Simulation summary

Compound, Space group, System, Theory, Remark, Result, experimental value
B1 rubidium fluoride, -, -, SevenNet-0 (machine-learned potential), -, atomic volume 23.5 Å3/atom, volume 22.43 Å³/atom (diffraction)
GeSnC2, #187, -, LDA, -, ΔE_f 1.23 eV atom⁻¹, -
GaInS3, #8, in the InGaSe3 lattice, LDA, doubtful: the gap is so narrow that the bands may be inverted, electron effective mass m* 0.24 m0, -
CoFe2, #155, "(0001) biaxial strain, ε = -1.5%", PBEsol, -, DOS within ~0.2 eV of E_F 1.386 states/eV per atom; mean in-plane stress (negative in compression) -11.03 GPa, -
Fe3N4, #227, -, PBE, -, DOS within ~0.4 eV of E_F 0.663 states/eV per atom; spin polarization P close to the Fermi level -24.47 %; maximum site-projected spin moment 1.314 μ_B, -
rutile TiO2, P42/mnm, "+2% uniaxial strain along [001], other dimensions held", Buckingham (force field), -, elastic strain energy 5.423 meV/atom; tension-positive uniaxial stress 8.427 GPa, -
B2 TiCo, #221, -, r2SCAN+rVV10, -, DOS within ~0.2 eV of E_F 0.618 states/eV per atom; mean magnitude of the group velocity on the Fermi surface 4.121 10⁵ m/s; maximum site-projected spin moment 1.362 μ_B, -
SiSn, #8, "(001) biaxial strain, ε = -0.75%", PBEsol, -, DOS within ~0.2 eV of E_F 0.081 states/eV per atom; elastic strain energy 1.103 meV/atom; mean in-plane stress (negative in compression) -0.862 GPa, -
NbNaO2, #194, -, PBEsol, -, "lowest zone-center optical phonon frequency (negative if imaginary) 76.70 1/cm; orientationally averaged electronic relative permittivity ε_r,∞ 8.033", -
HfVSiGe, Pmm2, at 10 GPa, PBEsol, doubtful, b 7.227 Å, -
delafossite CoPtO2, -, under uniaxial strain of +2% in the [0001] direction, PBEsol, -, average lateral strain -0.573 %, -
Nb3TaAs2Sb2, #8, -, PBE, doubtful: it includes the strain energy of another functional's geometry, ΔE_f -0.36 eV atom⁻¹, -
WGeSi, #8, "ε_biax = +2% in the (001) plane, all other strains zero", PBE, -, average nearest-neighbor distance 2.655 Å; minimum first-shell coordination distance d_min of W 2.654 Å; longest W–X distance (X = first-shell neighbor) 2.829 Å, -
ZnSnSb2, I-42d, at 1 GPa, r2SCAN, -, cell length a 6.270 Å; unit-cell edge length c 12.58 Å; theoretical density 5.741 g/cm³; average nearest-neighbor distance 2.674 Å; minimum first-shell coordination distance d_min of Zn 2.626 Å; longest Zn–X distance (X = first-shell neighbor) 2.626 Å, "ZnSnSb2 (chalcopyrite, I-42d) at ambient pressure: a = 6.273, c = 12.546 Å (298 K), density 5.752 g/cm³ (X-ray)"
RhCo, P-6m2, -, PBEsol, doubtful, DOS within ~0.2 eV of E_F 1.236 states/eV per atom; spin polarization P close to the Fermi level -4.01 %, -
PbCdSSe, #160, -, PET-OMAD-S (machine-learned potential), without LO-TO splitting, highest-frequency Γ mode without LO–TO splitting 205 1/cm, -